Computed values

Experimentally, SiO2 (P3221) has a volume of 12.56 Å³/atom (298 K, diffraction).
Task: estimate the GGA-PBEsol result for alpha-quartz SiO2 (space group P3221).
Answer: volume 12.8 Å^3/atom

Task: estimate the GGA-PBEsol result for In1 Ir2 Zr1 (space group Pmmm).
Answer: bulk elastic modulus 206 GPa

Q: What does HSE12s give for hexagonal Pd2Ge ((0001) plane strained biaxially by -3%) (remark: without LO-TO splitting)?
A: The highest Γ-point phonon frequency is 257 1/cm.

Task: estimate the r2SCAN+D3(BJ) result for tetraarsenic triselenide (As4Se3) (space group R-3m) ([1-100] axis strained uniaxially by +0.75%).
Answer: softest optical mode frequency at q = 0 (negative if unstable) 23.56 1/cm

Q: What does PET-OMAD-S (machine-learned potential) give for SrPb2Br5Cl (space group Cm)?
A: The ΔH_f is -1.46 eV per atom.

Q: What does r2SCAN+D3(BJ)-ATM give for At1 Ba2 O6 Rb1 (space group R-3)?
A: The computed band gap E_g is 1.98 eV.

Q: What does HSE give for cesium platinide (Cs2Pt) (space group Fm-3m)?
A: The computed band gap E_g is 2.06 eV.

Task: estimate the r2SCAN+D3(BJ) result for Bi2 O4 Sr1 (space group C2/m) ([001] axis strained uniaxially by +1%).
Answer: volume 18.1 Å^3/atom

Task: estimate the r²SCAN result for Co2 Te1 Y2 (space group P-6m2) (remark: doubtful).
Answer: bulk elastic modulus 83 GPa

Q: What does MACE-MPA-0 (machine-learned potential) give for As1 Ba2 Bi1 Cd1 (space group Cmc2_1)?
A: The transverse elastic wave velocity in the polycrystal is 1.557 km s⁻¹ and the elastic Debye temperature θ_D is 154.6 K.

Task: estimate the MACE-MPA-0 (machine-learned potential) result for Cs2 Nb1 O6 Ta1 (space group Imm2).
Answer: ΔH_f -2.55 eV per atom

Q: What does PBEsol+U give for Ba1 O8 V2 Zr1 (space group P-3m1) (remark: without LO-TO splitting)?
A: The highest Γ-point phonon frequency is 965 1/cm.

Q: What does DFT-LDA give for B2 Co1 Fe1 (space group Imm2) (cell parameters taken from FeRuB2)?
A: The computed band gap E_g is 0.00 eV.

Task: estimate the BEEF-vdW result for LaPd2PtAuAg (space group Cm).
Answer: N(E) within ~0.4 eV of E_F 0.530 states/eV per atom and formation energy referenced to the Imm2 phases of LaPd2Pt2Ag and LaPd2Au2Ag 0.379 meV atom⁻¹

Task: estimate the BEEF-vdW result for TiSiC2 (space group P-4m2).
Answer: softest optical mode frequency at q = 0 (negative if unstable) 263.7 1/cm

Task: estimate the AM05 result for Hf6 In2 Mo3 Tl1 (space group Cmmm) (remark: doubtful: it includes the strain energy of another functional's geometry).
Answer: ΔH_f -0.18 eV per atom